[PBE0-1/3] CaV₂O₅ (space group P2₁/m, #11) (remark: doubtful): theoretical widest DOS gap near the Fermi level EF = 5.373 eV
[HSEsol] Cs₂KMoF₆ (space group Fm3̄m, #225), Ra(Cs) defect, substituted fraction x = 1/6 (remark: doubtful: the cell's symmetry or starting geometry may have kept it from a lower structure): theoretical widest DOS gap near the Fermi level EF = 2.365 eV, theoretical E_gap (HOMO-LUMO) = 0.000 eV
[optB88-vdW] Ga₈Al₈ON₁₅ (space group R3m, #160): theoretical widest DOS gap near the Fermi level EF = 2.264 eV, theoretical E_gap (HOMO-LUMO) = 0.000 eV
[HSE06 hybrid DFT] Sr₂Bi₂O₇ (space group Imma, #74): theoretical widest DOS gap near the Fermi level EF = 1.800 eV, theoretical E_gap (HOMO-LUMO) = 1.800 eV
[vdW-DF3-opt2] B₃N₂As (space group R32, #155): theoretical widest DOS gap near the Fermi level EF = 1.122 eV, theoretical E_gap (HOMO-LUMO) = 1.122 eV
[HSE06 hybrid DFT] CdHg₂ZnTe₄ (space group P4̄m2, #115), V(Te)⁰ defect (next to 2 Hg and 2 Zn), cell size N_atoms = 32: theoretical widest DOS gap near the Fermi level EF = 1.000 eV, theoretical E_gap (HOMO-LUMO) = 1.000 eV
[r²SCAN+D4] BiInSb₆Te₁₂ (space group P1, #1): theoretical widest DOS gap near the Fermi level EF = 0.267 eV, theoretical E_gap (HOMO-LUMO) = 0.267 eV
[HSE06 hybrid DFT] trirutile MgBi₂O₆, Zr(Bi) defect, substituted fraction x = 1/8: theoretical widest DOS gap near the Fermi level EF = 1.392 eV, theoretical E_gap (HOMO-LUMO) = 0.000 eV; vs observed: undoped MgBi2O6 (P42/mnm): band gap = 1.8 eV (powder, optical band gap)
[PBEsol0] KVS2O8 (space group R-3), neutral O interstitial, 36-atom cell (remark: doubtful): theoretical widest DOS gap near the Fermi level EF = 1.607 eV
[DD-RSH-CAM] KH₈N₃ (space group C222₁, #20): theoretical widest DOS gap near the Fermi level EF = 6.216 eV, theoretical E_gap (HOMO-LUMO) = 6.216 eV
[r²SCAN+rVV10] barium hafnium sulfide (space group R3̄c, #167), V(Ba)⁰ defect, cell size N_atoms = 30 (remark: doubtful: the moment doesn't fit the electron count, so bands are partly filled on this k-mesh): theoretical widest DOS gap near the Fermi level EF = 1.255 eV, theoretical E_gap (HOMO-LUMO) = 0.000 eV
[HSE06 hybrid DFT] Fr₂PdH₆ (space group Fm3̄m, #225), V(H)⁰ defect, cell size N_atoms = 36: theoretical widest DOS gap near the Fermi level EF = 1.793 eV, theoretical E_gap (HOMO-LUMO) = 1.793 eV, net spin magnetic moment per cell = 1 μB
[DFT (PBEsol)] SnGeSi₂Se₈ (space group C2, #5), V(Sn)⁰ defect, cell size N_atoms = 48 (remark: doubtful): theoretical widest DOS gap near the Fermi level EF = 0.763 eV
[DFT-LDA] In₃P₂O₈ (space group I4̄3d, #220), Si(P) defect, substituted fraction x = 1/8: theoretical widest DOS gap near the Fermi level EF = 2.841 eV, theoretical E_gap (HOMO-LUMO) = 0.000 eV
[SCAN+rVV10] HfCrFeAl (space group F4̄3m, #216) (remark: doubtful): theoretical widest DOS gap near the Fermi level EF = 0.922 eV, theoretical E_gap (HOMO-LUMO) = 0.922 eV
[HSE06 hybrid DFT] Ca₃Al₂As₄ (space group C2/c, #15), In(Al) defect, substituted fraction x = 1/8: theoretical widest DOS gap near the Fermi level EF = 1.726 eV, theoretical E_gap (HOMO-LUMO) = 1.726 eV